K3B5O8(OH)2 [Fdd2] by DFT (r2SCAN) => volume 12.7 A^3/atom
Nb-Ni compound Nb5Ni [Cmmm, #65] by DFT (r2SCAN) => volume 16.9 A^3/atom; vs lab value: Nb5Ni (Fd-3m): volume = 16.44 Å³/atom (diffraction)
rubidium calcium uranium bromide (RbCaUBr6) [P-31c, #163] by r²SCAN+U => volume 40.6 A^3/atom
C10H18O4S2 [P2_1/c, #14] by r²SCAN+rVV10 => volume 9.2 A^3/atom
cesium bismuth selenide (CsBi3Se5) [Pnma, #62] by r²SCAN+rVV10 => volume 32.3 A^3/atom; vs lab value: volume = 32.86 Å³/atom (293 K, diffraction)
PdPt2Al2 [P4/mbm] by DFT (r2SCAN) => volume 15.0 A^3/atom
Mg-Ag-Bi compound MgAgBi [F-43m, #216] by r²SCAN+rVV10 => volume 24.4 A^3/atom
Cu2CoB2O6 [P21/c] by r²SCAN+U => volume 10.0 A^3/atom; vs lab value: volume = 9.90 Å³/atom (diffraction)
W-Mo-Sn compound WMoSn [I4/mmm, #139] by DFT (r2SCAN) => volume 18.7 A^3/atom
TiV3B4 [Pmm2] by DFT (r2SCAN) => volume 9.3 A^3/atom
Cu3CdCl8 [C2/m] by r²SCAN+rVV10 => volume 21.9 A^3/atom
C10H11NO2 [P-1, #2] by r²SCAN+rVV10 => volume 8.5 A^3/atom; vs lab value: volume = 9.07 Å³/atom (120 K, diffraction)
lanthanum palladium silicide (La3Pd4Si4) [Immm, #71] by DFT (r2SCAN) => volume 20.5 A^3/atom
W-Co-Rh compound WCo2Rh [Ama2, #40] by DFT (r2SCAN) => volume 12.5 A^3/atom
La-Pt-Zn-Ga compound La2PtZn4Ga3 [P-4m2, #115] by DFT (r2SCAN) => volume 19.4 A^3/atom
La-Pd-Zn compound La3Pd3Zn [Cmcm, #63] by DFT (r2SCAN) => volume 23.8 A^3/atom
Au-Cu-Ga compound Au2CuGa [P4/mmm, #123] by DFT (r2SCAN) => volume 15.5 A^3/atom
yttrium iridium germanide (Y2Ir3Ge) [P6_3/mmc, #194] by DFT (r2SCAN) => volume 17.8 A^3/atom
Li-Sm-Sn compound LiSmSn2 [Cmcm, #63] by DFT (r2SCAN) => volume 23.8 A^3/atom
Ba10CaY4Cu15O35 [P-1, #2] by DFT (r2SCAN) => volume 13.2 A^3/atom
KCaPu2Br8 [P2/m] by r²SCAN+rVV10 => volume 35.3 A^3/atom
Pd-Pt-Bi compound Pd4PtBi2 [C2/m, #12] by DFT (r2SCAN) => volume 18.2 A^3/atom
strontium bismuth oxide (Sr4Bi2O) [I4mm, #107] by r²SCAN+rVV10 => volume 31.2 A^3/atom
indium gallium sulfide (In4GaS6) [Cc, #9] by r²SCAN+rVV10 => volume 25.3 A^3/atom